Calculated properties

Au4AgSn3 in Pmm2 / optPBE-vdW / ΔH_f -0.1 eV/atom
ordered Sc0.25In0.25Ga0.5N in C2/m / TPSS (remark: doubtful: it includes the strain energy of another functional's geometry) / ΔH_f -0.4 eV/atom
Ba4FeCoO6 in C2/m / DFT (PBEsol) / ΔH_f -2.1 eV/atom
ZrAuGa in P63/mmc / hybrid DFT (HSE06) (remark: doubtful: it includes the strain energy of another functional's geometry) / ΔH_f -0.6 eV/atom
AlHfPtPd in F-43m / TM (remark: doubtful: it includes the strain energy of another functional's geometry) / ΔH_f -0.9 eV/atom
ordered Mg0.5Hg0.5S in R-3m / DFT (PBEsol) / ΔH_f -0.8 eV/atom
BaSr2Sb2 in P-3m1 / DFT (PBEsol) / ΔH_f -1.0 eV/atom
FePdRhGe in F-43m / RPA@PBEsol (remark: doubtful: it includes the strain energy of another functional's geometry) / ΔH_f -0.3 eV/atom
ordered CsFe2Se1.5S0.5 in Amm2 / GAM / ΔH_f 0.0 eV/atom
YAlN2 in P3m1 / PET-OMAD-S (machine-learned potential) / ΔH_f -1.3 eV/atom
Ti2AuC MAX phase / hybrid DFT (HSE06) / ΔH_f -0.7 eV/atom
Pt5InP in P4/mmm / DFT (r2SCAN) / ΔH_f -0.5 eV/atom
NaCaBN2 in I-4m2 / DFT (r2SCAN) / ΔH_f -1.1 eV/atom
ordered In0.5Ga0.5P0.25As0.75 in Pmm2 / DFT (PBEsol) / ΔH_f -0.2 eV/atom
NbMoAs2 in Imm2 / r²SCAN-L / ΔH_f -0.5 eV/atom
YLu3O8 in Cm / r²SCAN+D3(BJ) / ΔH_f -3.3 eV/atom
NaLi2Au3C6 in R32 / WC (remark: doubtful: it includes the strain energy of another functional's geometry) / ΔH_f 0.3 eV/atom
MgPdCuGe in F-43m / DFT (PBEsol) / ΔH_f -0.3 eV/atom
ordered Mg0.25Hg0.75S0.5Te0.5 in R3m / DFT-LDA / ΔH_f -0.3 eV/atom
Ni3Sn-type LaAl3 / optB88-vdW / ΔH_f -0.5 eV/atom [lab value: formation enthalpy = -176 kJ/mol, or -0.456 eV/atom (powder, direct calorimetry)]
V4InSiC2 in P-6m2 / DFT (PBEsol) / ΔH_f -0.5 eV/atom
Ca3Sc4O9 in R-3 / DFT (r2SCAN) / ΔH_f -3.5 eV/atom
Ba3As5PN8O6 in P1 / hybrid DFT (HSE06) / ΔH_f -1.0 eV/atom
Co3IrSb4Te4 in R3 / SCAN (remark: doubtful: it includes the strain energy of another functional's geometry) / ΔH_f -0.3 eV/atom
CuAgHgSiTe4 in I-4 / revTPSS (remark: doubtful: it includes the strain energy of another functional's geometry) / ΔH_f 0.0 eV/atom
Sc8SiC5 in I-4 / DFT (r2SCAN) / ΔH_f -0.6 eV/atom
YGaAl2N4 in Cm / DFT-LDA (remark: doubtful: it includes the strain energy of another functional's geometry) / ΔH_f -1.4 eV/atom
Hf2VSSe5 in P3m1 / hybrid DFT (HSE06) (remark: doubtful: it includes the strain energy of another functional's geometry) / ΔH_f -1.3 eV/atom
ordered HgGe0.5Si0.5As2 in I-4 / r²SCAN+rVV10+SOC / ΔH_f 0.0 eV/atom
Mo4AlC2As in P-6m2 / BEEF-vdW / ΔH_f -0.1 eV/atom
Al3BP4 in P-4m2 / optB86b-vdW (remark: doubtful: it includes the strain energy of another functional's geometry) / ΔH_f -0.4 eV/atom
ZrZnSb2 in Amm2 / DFT (r2SCAN) / ΔH_f -0.4 eV/atom